Calculated properties

When In<sub>8</sub>Al<sub>4</sub>P<sub>10</sub>SbAs [Cm, #8] is calculated with DFT (PBEsol), the enthalpy of formation is -0.3 eV atom⁻¹.
When the (001) surface of pyrite-type RuTe<sub>2</sub> (12.8 Å film) is calculated with DFT (PBEsol), the surface formation energy is 1.1 J m-2.
We ran DFT (PBEsol) on a Bi substitutional on W (Bi<sub>W</sub>) in Ta<sub>2</sub>WMo<sub>2</sub>C<sub>5</sub> [P3m1, #156] (1 in 4) and found that its unit-cell parameter a is 2.974 Å, its length of lattice vector c is 14.23 Å, its mean distance between the dopant and its 6 nearest neighbours is 2.415 Å and its lattice volume change on a per-atom basis is 2.341 %.
We ran PBE+D3(BJ) on a neutral N vacancy (site 4 of 4) in GeSi2N4 [P21/m] (28-atom cell, from the pure elements) (remark: doubtful: it includes the strain energy of another functional's geometry) and found that its formation energy is 4.6 eV.
We ran DFT (PBE) on the (110) surface of chalcopyrite MgSiN<sub>2</sub> (8.2 Å film) and found that its surface formation energy is 2.0 J m-2.
We ran r2SCAN meta-GGA on Sn substituting for Sb (next to 2 Al and 2 Ga) in Ga3AlSb4 [Pmm2] (1 in 16) and found that its unit-cell parameter a is 4.346 Å, its lattice parameter b is 8.697 Å, its length of lattice vector c is 6.140 Å, its mean distance between the dopant and its 4 nearest neighbours is 2.627 Å and its lattice volume change on a per-atom basis is -0.024 %.
When the (001) surface of rock-salt NiH (5.5 Å film) is calculated with DFT-LDA, the calculated bandgap energy is 0.0 eV.
When a neutral Ta interstitial (Ta<sub>i</sub>) in Ba<sub>2</sub>LaTaO<sub>6</sub> [C2/m, #12] (30-atom cell) is calculated with SCAN (remark: doubtful), the total magnetic moment per cell is 3 μ_B and the maximum site-projected spin moment is 1.430 μ_B.
When Sb substituting for Mo in MoVS4 [P-6m2] (1 in 4) is calculated with PBE+D3(BJ), the D(E) averaged from about 0.4 eV below to about 0.4 eV above E<sub>F</sub> is 0.434 states/eV per atom, the spin polarisation in the vicinity of the Fermi level is -17.32 %, the total magnetic moment per cell is 2.794 μ_B and the maximum site-projected spin moment is 0.700 μ_B.
Measurements on PdSe2 (puckered pentagonal layered, Pbca) find a work function of 4.88 eV (film, 20 layers, Kelvin probe force microscopy). When the (001) surface of pyrite-type PdSe<sub>2</sub> (12.5 Å film) is calculated with DFT (PBEsol), the workfunction is 5.0 eV.
When the (100) surface of tetragonal ZrO<sub>2</sub> (9.0 Å film) is calculated with DFT (PBEsol), the ionisation energy is 5.1 eV.
We ran r²SCAN+D3(BJ) on the (10-11) surface of Cu<sub>2</sub>Al<sub>3</sub> [R-3m, #166] (7.3 Å film) (remark: doubtful: it includes the strain energy of another functional's geometry) and found that its surface formation energy is 1.5 J m-2.
We ran revPBE on the (11-20) surface of In2GaTe2Se [P3m1] (4.2 Å film) and found that its workfunction is 4.4 eV.
When a 2D sheet of InGaSSe [R3m, #160] (3 layers) is calculated with r²SCAN+D3(BJ), the average nearest-neighbor distance is 2.492 Å, the z<sub>max</sub> − z<sub>min</sub> of the atomic positions is 21.20 Å and the mean interlayer spacing ⟨d⟩ is 8.114 Å.
When the (010) surface of Al6P2As3Sb [Cm] (18.2 Å film) is calculated with HSE06@PBE, the ionisation energy is 5.5 eV.
When Pd<sub>12</sub>ZrGe<sub>2</sub>Si<sub>3</sub> [P-6, #174] is calculated with DFT (PBEsol), the D(E) averaged from about 0.4 eV below to about 0.4 eV above E<sub>F</sub> is 0.233 states/eV per atom.
We ran PBEsol0 on Sb<sub>2</sub>SeSI<sub>2</sub> [Pmn2<sub>1</sub>, #31] and found that its calculated bandgap energy is 2.3 eV.
We ran MACE-MPA-0 (machine-learned potential) on LaAsO4 [I41/amd] and found that its B<sub>0</sub> is 110 GPa.
When the (100) surface of MgTaNbO6 [P42nm] (7.2 Å film) is calculated with MACE-MPA-0+D3(BJ) (machine-learned potential), the surface formation energy is 1.2 J m-2.
We ran DFT (PBEsol) on Ta<sub>3</sub>W<sub>3</sub>Al<sub>2</sub> [R32, #155] and found that its unit-cell parameter a is 7.154 Å and its length of lattice vector c is 8.724 Å.
We ran PBE+D3(BJ) on the (010) surface of GeSnO<sub>4</sub> [Cmmm, #65] (13.1 Å film) (remark: doubtful: it includes the strain energy of another functional's geometry) and found that its surface formation energy is 1.3 J m-2.
We ran HSE06@PBE on HfSn3S8 [P1] and found that its calculated largest spacing between adjacent energy levels near the Fermi level is 0.969 eV and its calculated occupied-unoccupied gap is 0.969 eV.
When the (001) surface of orthorhombic TiNiSi [Pnma, #62] (7.0 Å film) is calculated with r2SCAN meta-GGA, the surface formation energy is 2.8 J m-2.
When a C substitutional on As (C<sub>As</sub>) (site 1 of 2) in Ga<sub>2</sub>PAs [R3m, #160] (1 in 8) is calculated with DFT (PBEsol), the substitutional energy is 2.4 eV.
Experiment gives bulk CuGaS2 (chalcopyrite, I-42d) a band gap of 2.43 eV (direct). When the (110) surface of chalcopyrite CuGaS<sub>2</sub> [I-42d, #122] (9.5 Å film) is calculated with GLLB-SC, the calculated bandgap energy is 2.6 eV.
We ran DFT-LDA on HfSnSiGeO<sub>8</sub> [Cmm2, #35] and found that its calculated bandgap energy is 2.1 eV.
We ran MACE-MPA-0+D3(BJ) (machine-learned potential) on the (100) surface of HfSiO4 [Pmn21] (7.5 Å film) and found that its surface formation energy is 1.4 J m-2.
We ran HSE06 hybrid DFT on In4TeSeS2 [P3m1] and found that its calculated bandgap energy is 0.7 eV.
We ran DFT-LDA on Na<sub>2</sub>SbPN<sub>4</sub> [I-4, #82] and found that its enthalpy of formation is -0.6 eV atom⁻¹.
We ran PET-MAD-S 1.6 (machine-learned potential) on Pt<sub>6</sub>STe<sub>5</sub> [Cm, #8] and found that its enthalpy of formation is -0.4 eV atom⁻¹.
When Sr<sub>2</sub>ZrTiO<sub>6</sub> [P4mm, #99] is calculated with PBE0, the calculated bandgap energy is 4.8 eV.
We ran PET-MAD-S 1.6+D3(BJ) (machine-learned potential) on Ga<sub>3</sub>PAsSb [P3m1, #156] and found that its shear modulus (VRH average) is 38.71 GPa, its Hill-averaged Young's modulus is 96.61 GPa, its C<sub>11</sub> is 118.7 GPa, its C<sub>12</sub> is 37.42 GPa, its C<sub>13</sub> is 31.39 GPa and its C<sub>33</sub> is 137.8 GPa.